A 2D sheet of Pt3SeS5 was studied in HISS, where its calculated largest gap near E_F equals 2.916 eV and its calculated energy gap between occupied and unoccupied states equals 2.916 eV.
Within r2SCAN+rVV10, substitutional Sn on the Mg site (Sn_{Mg}) in magnesium aluminate (MgAl2O4) (#63) (site fraction 1/6) (remark: doubtful) is found to have a calculated largest gap near E_F of 3.020 eV.
BaGe3Se4 (#6) was studied in DFT-HSE06, where its calculated largest gap near E_F equals 1.055 eV and its calculated energy gap between occupied and unoccupied states equals 1.055 eV.
Within DFT-HSE06, substitutional Al on the Cd site (Al_{Cd}) in ilmenite cadmium metastannate (site fraction 1/8) is found to have a calculated largest gap near E_F of 2.522 eV and a calculated energy gap between occupied and unoccupied states of 0.000 eV. In experiments on undoped CdSnO3 (ilmenite, R-3), the band gap is 3.07 eV.
Sn3VS6Se2 (#8) was studied in DFT-HSE06, where its calculated largest gap near E_F equals 0.889 eV, its calculated energy gap between occupied and unoccupied states equals 0.889 eV and its maximum spin magnetic moment on a single atom equals 1.104 μ_B.
Within DFT-HSE06, alpha-CuSr2B2O6 (remark: doubtful) is found to have a calculated largest gap near E_F of 3.767 eV.
A neutral Rb vacancy defect (Vac_{Rb}) (12-fold site) in Mn2Rb3Br7 (#139) (cell size N_atoms = 24) was studied in DFT-PBEsol (remark: not the ground state), where its calculated largest gap near E_F equals 0.533 eV and its calculated energy gap between occupied and unoccupied states equals 0.000 eV.
TaFr2OCl5 (#107) was studied in HISS, where its calculated largest gap near E_F equals 4.863 eV and its calculated energy gap between occupied and unoccupied states equals 4.863 eV.
Within DFT-HSE06, SrTaNO2 (P4mm) is found to have a calculated largest gap near E_F of 2.407 eV and a calculated energy gap between occupied and unoccupied states of 2.407 eV. When SrTaNO2 (I4/mcm) is measured, the optical gap is 2.1 eV (powder, diffuse reflectance onset).
Within DD-r2SCANH, Al3Ga5P3As5 (#156) is found to have a calculated largest gap near E_F of 1.868 eV and a calculated energy gap between occupied and unoccupied states of 1.868 eV.
Substitutional Ge on the O site (Ge_{O}) (next to 3 Nb) in B-niobium pentoxide (#15) (site fraction 1/20) was studied in DFT-HSE06, where its calculated largest gap near E_F equals 2.405 eV and its calculated energy gap between occupied and unoccupied states equals 1.091 eV. Experimentally, Nb2O5 (phase not stated) has a band gap of 3.4 eV (n-type).
Substitutional Br on the S site (Br_{S}) (site 3 of 3) in Mo2S3Se (#187) (site fraction 1/18) was studied in HSE06+D3(BJ), where its calculated largest gap near E_F equals 0.445 eV, its calculated energy gap between occupied and unoccupied states equals 0.000 eV, its net magnetic moment of the simulation cell (spin only) equals 1 μ_B and its maximum spin magnetic moment on a single atom equals 0.251 μ_B. When Mo2S3Se (alloy, P63/mmc) is measured, the optical gap is 1.79 eV (1 layer, photoluminescence).
B6P5Sb (Cm) was studied in evGW0@r2SCAN, where its calculated largest gap near E_F equals 1.095 eV and its calculated energy gap between occupied and unoccupied states equals 1.095 eV.
RbK2P (Fm-3m) was studied in DD-r2SCANH, where its calculated largest gap near E_F equals 2.346 eV and its calculated energy gap between occupied and unoccupied states equals 2.346 eV.
HgRb2GeSe4 (#82) was studied in DFT-HSE06, where its calculated largest gap near E_F equals 1.929 eV and its calculated energy gap between occupied and unoccupied states equals 1.929 eV.
Within DFT (LDA), substitutional Cu on the Sn site (Cu_{Sn}) (6-fold site) in tritin tetroxide (Sn3O4) (#14) (site fraction 1/12) is found to have a calculated largest gap near E_F of 1.209 eV and a calculated energy gap between occupied and unoccupied states of 0.000 eV. Experimentally, Sn3O4 (P21/c) has a band gap of 2.61 eV (nanostructure, diffuse reflectance).